Calculated properties

Task: estimate the HSE06 hybrid DFT result for yttrium heptatantalate (Pm).
Answer: formation enthalpy -3.0 eV atom⁻¹

Q: What does r2SCAN meta-GGA give for WMgHoLiN4 (I-4)?
A: The formation enthalpy is -1.1 eV atom⁻¹.

Task: estimate the r2SCAN meta-GGA result for yttrium oxytelluride (P-3m1).
Answer: formation enthalpy -3.2 eV atom⁻¹

Task: estimate the HSEsol result for Cs2ZnO2 (cesium zinc oxide) (Ibam).
Answer: formation enthalpy -1.3 eV atom⁻¹

Task: estimate the r²SCAN+rVV10 result for Sr3NdO4 (strontium neodymium oxide) (P2/c).
Answer: formation enthalpy -3.0 eV atom⁻¹

Task: estimate the r2SCAN meta-GGA result for the La-Y-Cd compound La6YCd (Fm-3m).
Answer: formation enthalpy -0.1 eV atom⁻¹

Q: What does r2SCAN meta-GGA give for Co2Zr2GeTe (R3m)?
A: The formation enthalpy is -0.7 eV atom⁻¹.

Q: What does HSE06 hybrid DFT give for AlInCd2Cs2Te6 (C2)?
A: The formation enthalpy is -0.8 eV atom⁻¹.

Task: estimate the r2SCAN meta-GGA result for Au2InGaTe4 (gold indium gallium telluride) (Pccm).
Answer: formation enthalpy -0.3 eV atom⁻¹

Q: What does r²SCANh give for ilmenite sodium niobate?
A: The formation enthalpy is -2.8 eV atom⁻¹.
Experimentally, NaNbO3 (orthorhombic perovskite, Pbcm) has a formation enthalpy of -1299 kJ/mol (powder, 298 K, oxide melt solution calorimetry with thermochemical cycle).

Task: estimate the r2SCAN meta-GGA result for gallium (R-3m).
Answer: formation enthalpy 0.1 eV atom⁻¹

Task: estimate the r2SCAN meta-GGA result for the Pd-Be-Al compound PdBe4Al (F-43m).
Answer: formation enthalpy -0.4 eV atom⁻¹

Task: estimate the r2SCAN meta-GGA result for SmRhSe3 (samarium rhodium selenide) (Pnma).
Answer: formation enthalpy -1.3 eV atom⁻¹

Q: What does HSE06+D3 give for MgAs2Cl2 (R-3m)?
A: The formation enthalpy is -1.2 eV atom⁻¹.

Q: What does r²SCAN+rVV10 give for HfSn2S4 (Pbam)?
A: The formation enthalpy is -1.0 eV atom⁻¹.

Q: What does r2SCAN meta-GGA give for TlPb2InSe4 (C2/m)?
A: The formation enthalpy is -0.6 eV atom⁻¹.